HSE06+D3 run on Sb5O7I (P21/c) finished: lattice constant a = 6.699 Å, lattice constant b = 12.498 Å, lattice constant c = 13.299 Å, cell angle β = 121.48 degrees
BEEF-vdW run on tetragonal barium titanium oxide (P4mm, No. 99) finished: lattice constant a = 3.993 Å, lattice constant c = 4.253 Å [lab value: a = 3.995, c = 4.034 Å (tetragonal, phase stable 278-393 K)]
r²SCAN+D4 run on alpha-Ti (P63/mmc) finished: lattice constant a = 2.931 Å, lattice constant c = 4.630 Å [lab value: a = 2.95, c = 4.69 Å (hcp, 293 K, derived from rounded cell volume and c/a)]
rev-vdW-DF2 run on BaCuSF (P4/nmm) finished: lattice constant a = 4.092 Å, lattice constant c = 8.999 Å [lab value: a = 4.123, c = 9.033 Å]
hybrid DFT (HSE06) run on dolomite (calcium magnesium dicarbonate) finished: lattice constant a = 4.807 Å, lattice constant c = 16.096 Å [lab value: a = 4.808, c = 16.01 Å (dolomite, 299 K, X-ray diffraction)]
SCAN run on BaMn2P2 (I4/mmm, No. 139) finished: lattice constant a = 4.017 Å, lattice constant c = 13.040 Å [lab value: a = 4.038, c = 13.065 Å (ThCr2Si2-type tetragonal, 300 K, powder XRD)]
BLYP run on CsGdZnTe3 (Cmcm, No. 63) finished: lattice constant a = 4.605 Å, lattice constant b = 17.799 Å, lattice constant c = 12.174 Å [lab value: a = 4.416, b = 16.715, c = 11.699 Å (153 K, X-ray diffraction, on the paper's own axes)]
HSE06+D3 run on A15 triniobium germanide finished: lattice constant a = 5.047 Å [lab value: a = 5.166 Å (β-W)]
DFT (PBE) run on D022 TaPd3 (I4/mmm) finished: lattice constant a = 3.926 Å, lattice constant c = 8.066 Å [lab value: a = 3.88, c = 7.978 Å (D022)]
PBE+D3 run on barium zinc fluoride (Cmc21, No. 36) finished: lattice constant a = 4.222 Å, lattice constant b = 14.727 Å, lattice constant c = 5.890 Å [lab value: a = 4.197, b = 14.551, c = 5.842 Å (200 K, diffraction, on the paper's own axes)]
revPBE run on BaGa2Si2O8 (C2/c, No. 15) finished: lattice constant a = 13.761 Å, lattice constant b = 13.504 Å, lattice constant c = 8.905 Å, cell angle β = 100.69 degrees
RPBE run on 1T-platinum disulphide (remark: it relaxed far from the starting structure) finished: lattice constant a = 3.600 Å, lattice constant c = 7.446 Å [lab value: a = 3.537 Å (CdI2 type)]
DFT (PBE) run on strontium chromate(VI) (P21/c, No. 14) finished: lattice constant a = 6.820 Å, lattice constant b = 7.494 Å, lattice constant c = 8.685 Å, cell angle β = 126.11 degrees [lab value: a = 7.065, b = 7.376, c = 6.741 Å (monazite-type, P21/n setting, powder XRD, on the paper's own axes)]
AM05 run on rock-salt lead monoselenide (Fm-3m, No. 225) finished: lattice constant a = 6.116 Å [lab value: a = 6.117 Å (NaCl type, 300 K)]
revPBE run on YbP (Fm-3m) finished: lattice constant a = 5.667 Å [lab value: a = 5.555 Å (NaCl type)]
PBE0 run on hexagonal close-packed osmium finished: lattice constant a = 2.727 Å, lattice constant c = 4.289 Å [lab value: a = 2.73, c = 4.31 Å (hcp, 298 K)]
revPBE+D3 run on Na2Ta4O11 (R-3c, No. 167) finished: lattice constant a = 6.229 Å, lattice constant c = 36.747 Å [lab value: a = 6.208, c = 36.659 Å (hexagonal)]
HSEsol run on BaSnS2 (P21/c, No. 14) finished: lattice constant a = 6.046 Å, lattice constant b = 12.114 Å, lattice constant c = 6.214 Å, cell angle β = 96.73 degrees [lab value: a = 6.092, b = 12.162, c = 6.246 Å (monoclinic, P21/c setting, powder XRD, on the paper's own axes)]
r²SCANh run on rock-salt BaO (Fm-3m) finished: lattice constant a = 5.535 Å [lab value: a = 5.5 Å (fcc)]
r²SCAN0 run on titanic chloride (P21/c, No. 14) finished: lattice constant a = 9.948 Å, lattice constant b = 6.650 Å, lattice constant c = 9.975 Å, cell angle β = 102.09 degrees
BLYP run on marokite (CaMn2O4) finished: lattice constant a = 3.321 Å, lattice constant b = 10.290 Å, lattice constant c = 9.758 Å [lab value: a = 3.158, b = 9.992, c = 9.674 Å (orthorhombic postspinel, 300 K, Pbcm setting, powder XRD, on the paper's own axes)]
hybrid DFT (HSE06) run on defect chalcopyrite zinc gallium sulfide (I-4, No. 82) finished: lattice constant a = 5.343 Å, lattice constant c = 10.428 Å [lab value: a = 5.274, c = 10.44 Å (defect chalcopyrite, 298 K, structure assignment uncertain)]
PBE+D3 run on anosovite-type tritantalum pentanitride finished: lattice constant a = 3.885 Å, lattice constant b = 10.250 Å, lattice constant c = 10.276 Å [lab value: a = 3.886, b = 10.212, c = 10.262 Å (diffraction, on the paper's own axes)]
vdW-DF2 run on hexagonal WC (P-6m2) finished: lattice constant a = 2.978 Å, lattice constant c = 2.894 Å [lab value: a = 2.9, c = 2.828 Å (WC type)]
r²SCAN+D4 run on zinc-blende gallium mononitride (F-43m, No. 216) finished: lattice constant a = 4.483 Å [lab value: a = 4.52 Å (3C, 298 K)]
rev-vdW-DF2 run on orthorhombic silicon(IV) sulfide finished: lattice constant a = 5.494 Å, lattice constant b = 9.508 Å, lattice constant c = 5.570 Å [lab value: a = 5.564 Å (structure determination, on the paper's own axes)]
PBE0 run on A15 Nb3Au finished: lattice constant a = 5.207 Å [lab value: a = 5.215 Å (diffraction)]
BLYP run on dilithium metasilicate (Cmc21, No. 36) finished: lattice constant a = 9.476 Å, lattice constant b = 5.460 Å, lattice constant c = 4.778 Å [lab value: a = 9.36, b = 5.395, c = 4.675 Å (diffraction, on the paper's own axes)]
r²SCAN+rVV10 run on EuAuSb (P63/mmc, No. 194) finished: lattice constant a = 4.681 Å, lattice constant c = 8.296 Å [lab value: a = 4.671 Å (X-ray diffraction)]
DFT (PBEsol) run on β-cadmium diphosphide (P43212, No. 96) finished: lattice constant a = 5.273 Å, lattice constant c = 19.685 Å [lab value: a = 5.29, c = 19.74 Å (tetragonal, ZnP2 type)]
revTPSS run on cristobalite-like boron orthophosphate finished: lattice constant a = 4.407 Å, lattice constant c = 6.681 Å [lab value: a = 4.345, c = 6.641 Å (low-cristobalite type, 298 K, powder XRD)]
optB86b-vdW run on rhombohedral perovskite praseodymium orthoaluminate finished: lattice constant a = 5.365 Å, lattice constant c = 12.998 Å [lab value: a = 5.334, c = 12.984 Å (neutron powder diffraction)]